Band gap, by material and method

### type-I clathrate Ba4Si23
| source | value | notes |
|---|---|---|
| r2SCAN | 0.00 eV | calculated |
| experiment | 0 eV | a metal, no gap |

### perovskite-type LaRh3B
| source | value | notes |
|---|---|---|
| r2SCAN+rVV10 | 0.00 eV | calculated |
| r2SCAN | 0.00 eV | calculated |
| HSE06 | 0.00 eV | calculated |
| MGGAC | 0.00 eV | calculated |
| PBE | 0.00 eV | calculated |
| WC | 0.00 eV | calculated |
| PBEsol | 0.00 eV | calculated |
| LDA | 0.00 eV | calculated |
| experiment | 0 eV | a metal, no gap |

### U3Ni3Sn4 (I-43d)
| source | value | notes |
|---|---|---|
| r2SCAN | 0.00 eV | calculated |
| experiment | 0 eV | a metal, no gap |

### MoO3 (Pnma)
| source | value | notes |
|---|---|---|
| r2SCAN | 2.09 eV | calculated |
| HSE06 | 2.99 eV | calculated |
| experiment | 3.2 eV | orthorhombic alpha-MoO3 |
| experiment | 2.9 eV | crystalline |

### cubic PtBi2
| source | value | notes |
|---|---|---|
| HSE06 | 0.00 eV | calculated |
| rev-vdW-DF2 | 0.00 eV | calculated |
| WC | 0.00 eV | calculated |
| rSCAN | 0.00 eV | calculated |
| LDA | 0.00 eV | calculated |
| PBEsol | 0.00 eV | calculated |
| PBE | 0.00 eV | calculated |
| optB88-vdW | 0.00 eV | calculated |
| experiment | 0 eV | β, a metal, no gap |

### NiNb3S6 (P6322)
| source | value | notes |
|---|---|---|
| r2SCAN | 0.00 eV | calculated |
| r2SCAN+rVV10 | 0.00 eV | calculated |
| HSE06 | 0.00 eV | calculated |
| PBE | 0.00 eV | calculated |
| experiment | 0 eV | metallic, no gap |

### Ti2S (Pnnm)
| source | value | notes |
|---|---|---|
| PBEsol | 0.00 eV | calculated |
| HSE06 | 0.00 eV | calculated |
| r2SCAN | 0.00 eV | calculated |
| experiment | 0 eV | metallic, no gap |

### La2Sn2O7 (Fd-3m)
| source | value | notes |
|---|---|---|
| evGW0 | 5.16 eV | calculated |
| GW (G₀W₀@r2SCAN) | 4.66 eV | calculated |
| LDA | 2.80 eV | calculated |
| SCAN | 3.52 eV | calculated |
| r2SCAN+rVV10 | 3.56 eV | calculated |
| PBEsol | 2.83 eV | calculated |
| r2SCAN | 3.52 eV | calculated |
| PBE0 | 5.16 eV | calculated |
| experiment | 3.93 eV | optical gap, cubic, hydrothermal powder, 13 nm crystallites, from absorption edge, UV-vis diffuse reflectance |
| experiment | 4.5 eV | pyrochlore |

### chalcopyrite MgSiAs2 (I-42d)
| source | value | notes |
|---|---|---|
| GW (G₀W₀@HSE06) | 1.96 eV | calculated |
| r2SCAN | 1.52 eV | calculated |
| GW (G₀W₀@PBEsol) | 1.70 eV | calculated |
| GW (G₀W₀@r2SCAN) | 2.17 eV | calculated |
| HSE06 | 1.81 eV | calculated |
| mBJ | 1.90 eV | calculated |
| LDA | 1.09 eV | calculated |
| PBE | 1.26 eV | calculated |
| experiment | 1.83 eV | optical gap, at an unstated temperature |

### SnSe2 (P-3m1)
| source | value | notes |
|---|---|---|
| HSE06 | 1.43 eV | calculated |
| PBE | 0.69 eV | calculated |
| experiment | 1.0 eV | - |
| experiment | 1.05 eV | approximate value |
| experiment | 1.31 eV | indirect absorption edge at 5-300 K |

### double perovskite La2CoIrO6
| source | value | notes |
|---|---|---|
| HSE06 | 1.31 eV | calculated |
| PBE+U | 0.00 eV | calculated |
| r2SCAN+U | 0.20 eV | calculated |
| r2SCAN | 0.00 eV | calculated |
| experiment | 0.26 eV | thermal activation of resistivity |

### Ba2Cu2ThS5 (C2/m)
| source | value | notes |
|---|---|---|
| HSE06 | 1.74 eV | calculated |
| an optimally tuned hybrid with spin-orbit coupling | 2.18 eV | calculated |
| N12 | 1.24 eV | calculated |
| DD-r2SCANH with spin-orbit coupling | 2.03 eV | calculated |
| r2SCAN | 1.11 eV | calculated |
| PBEsol | 0.71 eV | calculated |
| r2SCAN+rVV10 | 1.00 eV | calculated |
| r2SCANh | 1.73 eV | calculated |
| experiment | 1.86 eV | single crystal, single-crystal optical measurement |

### 3R beta-CuSCN
| source | value | notes |
|---|---|---|
| PBEsol | 2.08 eV | calculated |
| PBE0 | 4.15 eV | calculated |
| r2SCAN | 2.39 eV | calculated |
| GW (G₀W₀@HSE06) | 3.73 eV | calculated |
| r2SCAN+rVV10 | 2.29 eV | calculated |
| GW (G₀W₀@PBE) | 3.20 eV | calculated |
| optPBE-vdW | 2.27 eV | calculated |
| HSE06 | 3.40 eV | calculated |
| experiment | 3.6 eV | optical gap, β, p-type, absorption edge at 345 nm, diffuse reflectance |

### Zr2CS MAX phase (P63/mmc)
| source | value | notes |
|---|---|---|
| HSE06 | 0.00 eV | calculated |
| mBEEF | 0.00 eV | calculated |
| optB86b-vdW | 0.00 eV | calculated |
| PBE | 0.00 eV | calculated |
| rSCAN | 0.00 eV | calculated |
| LDA | 0.00 eV | calculated |
| r2SCAN | 0.00 eV | calculated |
| PBEsol | 0.00 eV | calculated |
| experiment | 0 eV | 211 MAX phase, hexagonal, metallic, no gap |

### β-Sn
| source | value | notes |
|---|---|---|
| LDA | 0.00 eV | calculated |
| HSE06 | 0.00 eV | calculated |
| r2SCAN | 0.00 eV | calculated |
| HISS+SOC | 0.00 eV | calculated |
| PBEsol | 0.00 eV | calculated |
| MS1 | 0.00 eV | calculated |
| PBE+SOC | 0.00 eV | calculated |
| PBE | 0.00 eV | calculated |
| experiment | 0 eV | a metal, no gap |

### BaAu5 (P6/mmm)
| source | value | notes |
|---|---|---|
| r2SCAN | 0.00 eV | calculated |
| PBEsol+SOC | 0.00 eV | calculated |
| optPBE-vdW | 0.00 eV | calculated |
| PBEsol | 0.00 eV | calculated |
| HSE06 | 0.00 eV | calculated |
| LDA | 0.00 eV | calculated |
| mBEEF | 0.00 eV | calculated |
| r2SCAN+D3(BJ)-ATM | 0.00 eV | calculated |
| experiment | 0 eV | a metal, no gap |